Simulation summary

CsCl-type ZnMn, biaxially strained by +1.6% in the (001) plane
functional: GGA-PBE
volume: 14 Å³/atom
observed: unstrained ZnMn (Pm-3m): volume 14.47 Å³/atom (diffraction)

ordered W₀.₂₅Mo₀.₇₅Se₀.₂₅Te₁.₇₅ [Pm, No. 6], uniaxial strain ε = +1% along [100]
functional: PBE+D3(BJ)
volume: 24 Å³/atom

Al₈Co₄Sc [I4/mmm, No. 139], biaxially strained by -0.8% in the (110) plane
functional: PET-OMat-S (machine-learned potential)
volume: 14 Å³/atom

AlBe [P6̄m2, No. 187]
functional: rev-vdW-DF2
volume: 13 Å³/atom

GeC [P6₃/mmc, No. 194], at 0.5 gigapascals
functional: MACE-MPA-0+D3(BJ) (machine-learned potential)
volume: 15 Å³/atom

ordered Mg₀.₅Hg₀.₅F₂ [Cmmm, No. 65]
functional: LDA
volume: 13 Å³/atom

Al2Ni [P-3m1]
functional: MACE-MPA-0 (machine-learned potential)
volume: 14 Å³/atom

InSn [P63/mmc]
functional: PET-OMat-S (machine-learned potential)
remark: doubtful: it relaxed to a cell whose proportions differ from the given one's by over 8%
volume: 30 Å³/atom

TiO₂ [Pnma, No. 62], biaxially strained by -1.5% in the (001) plane
functional: GGA-PBEsol
volume: 16 Å³/atom
observed: unstrained TiO2 (P42/mnm): volume 10.39 Å³/atom (diffraction)

Mg3S2Se [Immm]
functional: MACE-MPA-0 (machine-learned potential)
volume: 19 Å³/atom

ordered Zr₀.₅Ti₀.₅S₂ [I4̄m2, No. 119], biaxially strained by +1% in the (110) plane
functional: PET-OMat-S (machine-learned potential)
volume: 23 Å³/atom

Al₃Mg [Cmmm, No. 65], biaxially strained by -3% in the (001) plane
functional: PBE+D4
volume: 17 Å³/atom

Ru₂Zr₄N [Fd3̄m, No. 227], at 8 gigapascals
functional: PET-OMat-S+D3(BJ) (machine-learned potential)
volume: 16 Å³/atom

TiN
functional: optB88-vdW
volume: 10 Å³/atom
observed: volume 9.51 Å³/atom (diffraction)

Al4P2AsSb [Pm]
functional: PET-OMat-S+D3(BJ) (machine-learned potential)
volume: 23 Å³/atom

thortveitite-type In2Ge2O7 [C2/m], at 7.5 GPa
functional: SevenNet-l3i5 (machine-learned potential)
volume: 13 Å³/atom
observed: In2Ge2O7 (C2/m) at ambient pressure: volume 12.54 Å³/atom (diffraction)

Sn₂PbMn₂O₈ [C2, No. 5]
functional: PBE+U
volume: 16 Å³/atom

ordered Sc₀.₅Al₀.₅N [Cm, No. 8], biaxially strained by -1% in the (010) plane
functional: PET-MAD-S 1.6+D3(BJ) (machine-learned potential)
volume: 12 Å³/atom

Fe8Co7Ni [P4/mmm], +1% biaxial strain in the (001) plane
functional: GGA-PBE
volume: 12 Å³/atom

zinc-blende InN, at 4.5 gigapascals
functional: GFN1-xTB (tight binding)
volume: 17 Å³/atom
observed: InN (P63mc) at ambient pressure: volume 15.39 Å³/atom (diffraction)

ordered Mg₀.₂₅Cd₀.₂₅Zn₀.₅Te [Pm, No. 6]
functional: MACE-MPA-0+D3(BJ) (machine-learned potential)
volume: 31 Å³/atom

CuMgSe₂ [Pmn2₁, No. 31]
functional: PET-OMat-S (machine-learned potential)
volume: 24 Å³/atom

Al₂O₃ [Pna2₁, No. 33], biaxially strained by -2.4% in the (010) plane
functional: PET-OMat-S (machine-learned potential)
volume: 9 Å³/atom
observed: unstrained Al2O3 (Pna21): volume 9.03 Å³/atom (diffraction)

PtWS₂Se₂ [Imm2, No. 44]
functional: GGA-PBEsol
volume: 21 Å³/atom

Heusler MnCo2Ga [Fm-3m]
functional: GGA-PBE
volume: 12 Å³/atom

Ga₄N₃Sb [P3m1, No. 156]
functional: LDA
volume: 15 Å³/atom

ordered CuIn₀.₅Ga₀.₅O₂ [P3̄m1, No. 164]
functional: PET-MAD-S 1.6 (machine-learned potential)
volume: 12 Å³/atom

cubic perovskite BaNbO3 [Pm-3m], -1% biaxial strain in the (001) plane
functional: GGA-PBE
volume: 14 Å³/atom
observed: unstrained BaNbO3 (Pm-3m): volume 13.18 Å³/atom (diffraction)

TiWTaN₃ [P6̄, No. 174]
functional: MACE-MPA-0 (machine-learned potential)
volume: 11 Å³/atom

ordered Sn₀.₅Ge₀.₅ [R3̄m, No. 166]
functional: PET-MAD-S 1.6 (machine-learned potential)
volume: 29 Å³/atom

GeC₃ [P4̄m2, No. 115]
functional: GGA-PBEsol
volume: 9 Å³/atom

wurtzite AlSb, biaxially strained by -2.25% in the (101̄0) plane
functional: r²SCAN
volume: 29 Å³/atom
observed: unstrained AlSb (F-43m): volume 28.86 Å³/atom (diffraction)